{"formula": "double perovskite Ca2TiSiO6", "xc": "r2SCAN meta-GGA", "Ti 3d orbital occupancy per atom": 2.1, "centroid of the occupied Ti 3d PDOS (E_VBM = 0) [eV]": -4.01, "Si 3p orbital occupancy per atom": 0.8, "centroid of the occupied Si 3p PDOS (E_VBM = 0) [eV]": -5.47, "O 2p orbital occupancy per atom": 5.1, "centroid of the occupied O 2p PDOS (E_VBM = 0) [eV]": -2.95}
{"formula": "YPt2Ge3", "sg": "C2/m, monoclinic", "xc": "r2SCAN meta-GGA", "Ge 4p orbital occupancy per atom": 2.7, "occupied Ge 4p band centre relative to EF [eV]": -3.89}
{"formula": "WFeB", "sg": "Pnma, orthorhombic", "xc": "r2SCAN meta-GGA", "maximum sphere-projected spin moment [μ_B]": 2.00, "mean spin-splitting energy over the uppermost 1 eV of the occupied bands [eV]": 0.115, "mean spin splitting ⟨ΔEs⟩ of the empty bands (lowest 1 eV) [eV]": 0.072, "highest degree of spin polarisation of an electric current [%]": 10, "energy of the lowest competing magnetic order relative to the lowest altermagnetic order [meV per magnetic atom]": 7.8, "measured": "ordered moment = 0.8 μB (for Fe, 8 K, neutron powder diffraction)"}
{"formula": "SrIn2SnBi2", "sg": "Pmc21", "xc": "r2SCAN+rVV10", "Sr 4d projected DOS at the Fermi level (states/eV per Sr atom)": 0.18, "In 5s projected DOS at the Fermi level (states/eV per In atom)": 0.062, "In 5p projected DOS at the Fermi level (states/eV per In atom)": 0.25, "Sn 5s projected DOS at the Fermi level (states/eV per Sn atom)": 0.068, "Sn 5p projected DOS at the Fermi level (states/eV per Sn atom)": 0.29, "Bi 6s projected DOS at the Fermi level (states/eV per Bi atom)": 0.032}
{"formula": "CuSc2SeS3", "sg": "R-3m, rhombohedral", "xc": "r2SCAN meta-GGA", "reflectivity for light of wavelength 450 nm [%]": 32, "reflectivity for light of wavelength 550 nm [%]": 21, "reflectivity for light of wavelength 633 nm [%]": 15, "reflectivity for light of wavelength 650 nm [%]": 14}
{"formula": "Y3MnInS7", "sg": "P63, hexagonal", "xc": "r2SCAN meta-GGA", "E above hull [meV/atom]": 49, "atomization energy per atom [eV/atom]": 5.03, "mass per unit volume [g cm⁻³]": 4.22}
{"formula": "Y3Au2Ga3", "sg": "Cmcm", "xc": "r2SCAN meta-GGA", "K0 [GPa]": 91}
{"formula": "PbSbO2Cl", "sg": "Cmcm, orthorhombic", "xc": "r2SCAN shifted to the HSE06 gap", "refractive index along the a axis at 589 nm": 2.36, "real part of the refractive index for E ∥ b at 589 nm": 2.31, "index of refraction for c-polarized light (589 nm)": 2.39, "measured": "refractive index = 2.35 (nadorite, at 589 nm)"}